Within PBEsol, monoclinic TaNb5C3N3 in #8 is found to have a volume per atom of 10.8 Å³/atom.
Within PBE, zinc-blende ZnS in F-43m (+0.5% uniaxial strain along [110]) is found to have a volume per atom of 20.2 Å³/atom. Experiment gives unstrained ZnS (F-43m) a volume of 19.09 Å³/atom (diffraction).
trigonal TiWTaC3 in #156 was studied in PET-MAD-S 1.6 (machine-learned potential), where its volume per atom equals 10.5 Å³/atom.
tetragonal In3PAs2 in #119 was studied in r2SCAN, where its volume per atom equals 27.5 Å³/atom.
Within SevenNet-0 (machine-learned potential), tetragonal Pb2TiRuO6 in #87 is found to have a volume per atom of 12.5 Å³/atom.
Gd5Co2In4 in Pbam was studied in PBE+U, where its volume per atom equals 24.2 Å³/atom.
beta-Si3N4 ((0001) plane strained biaxially by +0.75%) was studied in PBE+D3, where its volume per atom equals 10.7 Å³/atom. In experiments on unstrained Si3N4 (P63/m), the volume is 10.42 Å³/atom (diffraction).
Within LDA, half-Heusler ScNiBi in F-43m is found to have a volume per atom of 19.0 Å³/atom.
orthorhombic BaFe2P2I2 in #71 (spins antiparallel between neighbouring (100) planes) was studied in PBEsol, where its volume per atom equals 27.3 Å³/atom.
Within PET-OMat-S (machine-learned potential), cubic ordered Ge2.5Si0.5N4 in #216 is found to have a volume per atom of 9.9 Å³/atom.
Within PBEsol, K4AlTaCl12 in R-3m is found to have a volume per atom of 26.9 Å³/atom.
rhombohedral ScBiFe2O6 in #146 ((0001) plane strained biaxially by -1.5%) was studied in LDA, where its volume per atom equals 10.5 Å³/atom.
Within rev-vdW-DF2, trigonal Sn3Pb3C4Ge2 in #156 is found to have a volume per atom of 21.7 Å³/atom.
trigonal SnMoSSe3 in #156 was studied in LDA (remark: doubtful: it relaxed to a cell whose proportions differ from the given one's by over 8%), where its volume per atom equals 21.1 Å³/atom.
hexagonal TiAl in #187 was studied in PBE, where its volume per atom equals 16.7 Å³/atom.
Within PET-OMAD-S (machine-learned potential), orthorhombic K2TeOF4 in #63 (at 5 GPa) is found to have a volume per atom of 15.3 Å³/atom. Experiment gives K2TeOF4 (Cmcm) at ambient pressure a volume of 17.95 Å³/atom (diffraction).
tetragonal InGaScSb3 in #107 was studied in PBE, where its volume per atom equals 27.4 Å³/atom.
Within r2SCAN, trigonal TiO2 in #154 is found to have a volume per atom of 19.8 Å³/atom. In the lab, TiO2 (P42/mnm) shows a volume of 10.40 Å³/atom (diffraction).
BaPbHf2O6 in Pmm2 was studied in PBEsol, where its volume per atom equals 14.3 Å³/atom.
tetragonal MgScSe2I in #119 (at 3 GPa) was studied in r2SCAN, where its volume per atom equals 27.9 Å³/atom.
trigonal CaZrO3 in #156 ((0001) plane strained biaxially by -2%) was studied in rigid-ion Morse (force field), where its volume per atom equals 12.7 Å³/atom. Measurements on unstrained CaZrO3 (Pm-3m) find a volume of 12.99 Å³/atom (diffraction).
Within PBE+D3(BJ), HfZrS4 in P-3m1 (-0.8% biaxial strain in the (0001) plane) is found to have a volume per atom of 21.4 Å³/atom.
orthorhombic PbO in #64 was studied in rev-vdW-DF2, where its volume per atom equals 19.1 Å³/atom. In experiments on PbO (P4/nmm), the volume is 19.88 Å³/atom (300 K, diffraction).
Within PBE+U, trigonal CaV2Si2O8 in #165 is found to have a volume per atom of 14.3 Å³/atom.